First-principles data

r²SCAN run on ordered Cd₀.₅Zn₀.₅S (space group P3m1), -4.5% (0001) biaxial strain, out-of-plane dimension fixed (remark: without LO-TO splitting) finished: highest phonon wavenumber at q = 0 (without LO–TO splitting) = 384 cm^-1
SevenNet-l3i5 (machine-learned potential) run on Ge1 Hf1 O6 Si1 (space group P2) (remark: without LO-TO splitting) finished: highest phonon wavenumber at q = 0 (without LO–TO splitting) = 1055 cm^-1
PBE+D3(BJ) run on ordered W₀.₅Mo₀.₅S₂ (space group Pm), under biaxial strain of +0.75% in the (001) plane (remark: without LO-TO splitting) finished: highest phonon wavenumber at q = 0 (without LO–TO splitting) = 448 cm^-1
GFN1-xTB (tight binding) run on ordered AlP₀.₅As₀.₅ (space group P4̄m2), at the lattice parameters of Ga₂PAs (remark: without LO-TO splitting) finished: highest phonon wavenumber at q = 0 (without LO–TO splitting) = 333 cm^-1
SevenNet-0 (machine-learned potential) run on Ba1 Ca1 O6 Ru2 (space group I4̄2m) (remark: without LO-TO splitting) finished: highest phonon wavenumber at q = 0 (without LO–TO splitting) = 516 cm^-1
GGA-PBEsol run on Nb2C (space group P-3m1), -0.5% biaxial strain in the (0001) plane (remark: without LO-TO splitting) finished: highest phonon wavenumber at q = 0 (without LO–TO splitting) = 638 cm^-1
GGA-PBE run on titanium monosilicide (space group Cmmm), under biaxial strain of +1% in the (001) plane (remark: without LO-TO splitting) finished: highest phonon wavenumber at q = 0 (without LO–TO splitting) = 350 cm^-1
GGA-PBE run on 4H-silicon carbide (space group P6₃mc), under biaxial strain of +3% in the (0001) plane (remark: without LO-TO splitting) finished: highest phonon wavenumber at q = 0 (without LO–TO splitting) = 869 cm^-1; vs lab value: unstrained SiC (3-layer polytype, F-43m): highest zone-centre phonon 795 cm⁻¹ (Raman)
PET-OMat-S (machine-learned potential) run on Nb1 O8 Ti3 (space group Immm) (remark: without LO-TO splitting) finished: highest phonon wavenumber at q = 0 (without LO–TO splitting) = 683 cm^-1
GGA-PBEsol run on Ge1 O8 Si1 Sn2 (space group Cmmm), -1.5% (010) biaxial strain, out-of-plane dimension fixed (remark: without LO-TO splitting) finished: highest phonon wavenumber at q = 0 (without LO–TO splitting) = 841 cm^-1
MACE-MPA-0 (machine-learned potential) run on vanadium monocarbide (space group P6̄m2), +2% (0001) biaxial strain, out-of-plane dimension fixed (remark: without LO-TO splitting) finished: highest phonon wavenumber at q = 0 (without LO–TO splitting) = 479 cm^-1
PBE+D3(BJ) run on As1 B1 Ga1 N1 (space group P6̄m2), +2% [112̄0] uniaxial strain (remark: without LO-TO splitting) finished: highest phonon wavenumber at q = 0 (without LO–TO splitting) = 897 cm^-1
revPBE run on zinc thioaluminate, freestanding sheet (remark: without LO-TO splitting) finished: highest phonon wavenumber at q = 0 (without LO–TO splitting) = 562 cm^-1
SevenNet-l3i5 (machine-learned potential) run on Mn1 Ni1 O7 V2 (space group C2) (remark: not the ground state; without LO-TO splitting) finished: highest phonon wavenumber at q = 0 (without LO–TO splitting) = 841 cm^-1
GGA-PBEsol run on lithium tungsten oxide (space group Fd3̄m) (remark: without LO-TO splitting) finished: highest phonon wavenumber at q = 0 (without LO–TO splitting) = 927 cm^-1
PET-MAD-S 1.6+D3(BJ) (machine-learned potential) run on Ta3SeI7 (space group P63mc), at 8 GPa (remark: without LO-TO splitting) finished: highest phonon wavenumber at q = 0 (without LO–TO splitting) = 305 cm^-1